First-principles data

| Crystal | Symmetry | Case | Theory | Remark | Result | experiment |
|---|---|---|---|---|---|---|
| ScCu2InO4 | P-3m1 | Sn substituting for Sc, 1 in 4 | DFT (PBEsol) | doubtful: it includes the strain energy of another functional's geometry | substitutional energy 6.48 eV | - |
| C54 titanium disilicide (001) | - | 4.2 Å film | DFT (PBEsol) | - | density of states N(E) averaged over approximately E_F ± 0.2 eV 0.793 states/eV per atom | - |
| ζ-Nb4C3 (11-20) | - | 7.8 Å film | MEAM (force field) | - | surface formation energy 2.50 J m⁻² | - |
| hcp lithium metal | - | - | DFT (PBEsol) | - | density of states N(E) averaged over approximately E_F ± 0.4 eV 0.471 states/eV per atom | - |
| lithium tetrachlorogallate | C2/m, monoclinic | ultrathin sheet, 2 layers | PBE+D3(BJ) | - | average nearest-neighbour interatomic distance 2.382 angstrom; vertical distance between the top and bottom atoms 8.644 angstrom; mean layer spacing 5.845 angstrom | - |
| Ga5AlP3Sb3 | P3m1 | - | DFT (PBE) | - | cell length a 4.131 angstrom; c-axis lattice parameter 20.48 angstrom | - |
| α2-Ti3Ga | - | - | DFT-LDA | - | density of states N(E) averaged over approximately E_F ± 0.4 eV 1.017 states/eV per atom | - |
| LaB4C2 | Amm2, orthorhombic | neutral boron vacancy (8-fold site), 28-atom cell | DFT (PBE) | doubtful | density of states N(E) averaged over approximately E_F ± 0.4 eV 0.098 states/eV per atom | - |
| Zr3CN | R-3, rhombohedral | hafnium at the zirconium position, 1 in 18 | DFT (PBEsol) | - | substitutional energy 0.01 eV | - |
| L12 MgAg3 | Pm-3m | (111) surface, 7.1 Å film | PET-OMAD-S (machine-learned potential) | - | surface formation energy 0.95 J m⁻² | - |
| TaNbC2 | P-6m2, hexagonal | antimony at the niobium position, 1 in 8 | MACE-MPA-0 (machine-learned potential) | - | substitutional energy 4.70 eV | - |
| Ba4I5Cl3 | Pm | - | PET-OMAD-S (machine-learned potential) | - | isotropic shear modulus μ (Hill approximation) 10.02 GPa; E_VRH 26.40 GPa; highest Γ-point phonon frequency of the simulation cell 170.3 cm⁻¹; Voigt-Reuss-Hill Poisson ratio ν_VRH 0.317; longitudinal wave speed c_L in a polycrystal 2.768 km/s; polycrystalline transverse sound velocity 1.432 km/s | - |
| Hf4Co7Ge6 | Im-3m, cubic | neutral hafnium-on-cobalt antisite (6-fold site), 34-atom cell | DFT (PBEsol) | - | density of states N(E) averaged over approximately E_F ± 0.4 eV 0.510 states/eV per atom | - |
| wurtzite cadmium sulphide (11-20) | P63mc, hexagonal | 8.3 Å film | DFT-LDA | - | electron affinity 4.64 eV | CdS (P63mc): electron affinity 4.5 eV (n-type) |
| Mg3Zn2CdS3Se3 | P31m, trigonal | - | SevenNet-l3i5+D3(BJ) (machine-learned potential) | - | ΔE_f -1.05 eV per atom | - |
| monoclinic Cu2GeS3 | Cc | - | r²SCAN+D3(BJ)-ATM | - | calculated direct gap E_g,dir 0.480 eV | band gap 1.65 eV (powder, 295 K, quantum-efficiency edge) |
| dhcp palladium (10-10) | - | 9.5 Å film | r²SCAN+rVV10 | - | electron work function 5.25 eV | Pd (fcc, Fm-3m): work function 5.12 eV |
| CaMg3 | Fm-3m, cubic | gold at the magnesium position (next to 8 Mg), 1 in 24 | r2SCAN meta-GGA | - | density of states N(E) averaged over approximately E_F ± 0.4 eV 0.475 states/eV per atom | - |
| MoWS4 | P-6m2, hexagonal | niobium at the tungsten position, under +1.6% of biaxial strain in the (0001) plane, 1 in 4 | rev-vdW-DF2 | - | substitutional energy -0.87 eV | - |
| GaAlNAs | P3m1, trigonal | - | DFT (PBE) | - | density of states N(E) averaged over approximately E_F ± 0.2 eV 0.100 states/eV per atom | - |
| Fe3Co3NiPd2 | P31m | (10-10) surface, 15.4 Å film | PET-OMat-S (machine-learned potential) | - | surface formation energy 1.90 J m⁻² | - |
| Zr3CN2 (001) | I4/mmm, tetragonal | 13.8 Å film | PET-MAD-S 1.6 (machine-learned potential) | - | surface formation energy 1.29 J m⁻² | - |
| TaNbWVO8 | Pm, monoclinic | - | r2SCAN meta-GGA | - | density of states N(E) averaged over approximately E_F ± 0.4 eV 0.384 states/eV per atom; near-E_F spin polarization 34.73 %; maximum site-projected spin moment 1.285 μ_B | - |
| ZrWC2 (11-20) | P-6m2, hexagonal | 6.2 Å film | r²SCAN+SOC | - | electron work function 3.79 eV | - |
| beta-potassium bismuth sulfide | - | neutral bismuth-on-sulfur antisite, 28-atom cell | DFT-LDA | doubtful: the moment doesn't fit the electron count, so bands are partly filled on this k-mesh | total spin moment per cell 0.794 μ_B; maximum site-projected spin moment 0.360 μ_B | - |
| ZrSnTe4 | P-3m1, trigonal | indium at the tin position, 1 in 4 | DFT-LDA | - | density of states N(E) averaged over approximately E_F ± 0.4 eV 0.407 states/eV per atom | - |
| luzonite-type InGa3P4 | - | - | GLLB-SC | - | calculated bandgap energy 2.12 eV | - |
| MoSi2 | - | (100) film, about 8 Å thick, with W for the outermost Mo | DFT (PBEsol) | - | average nearest-neighbour interatomic distance 2.551 angstrom; vertical distance between the top and bottom atoms 6.287 angstrom; shortest interatomic distance between a substituted site and the remainder of the film 2.521 angstrom | - |
| Ag4AuCuSn6 | R-3, rhombohedral | - | PET-OMAD-S (machine-learned potential) | - | single-crystal elastic constant C44 27.77 GPa; highest Γ-point phonon frequency of the simulation cell 194.2 cm⁻¹; Voigt-Reuss-Hill Poisson ratio ν_VRH 0.392; longitudinal wave speed c_L in a polycrystal 3.282 km/s; polycrystalline transverse sound velocity 1.386 km/s; Debye characteristic temperature from elastic data 167.1 K | - |
| CsCd4As3 | P4/mmm, tetragonal | rubidium at the cesium position, 1 in 4 | PBEsol+D3(BJ) | doubtful: it includes the strain energy of another functional's geometry | substitutional energy 0.30 eV | - |
| TaNbSeSTe2 | - | ultrathin sheet | DFT (PBE) | - | ΔE_f -0.69 eV per atom | - |
| Ga6P3Sb2As (100) | C2, monoclinic | 12.3 Å film | PET-OMAD-S (machine-learned potential) | - | surface formation energy 0.59 J m⁻² | - |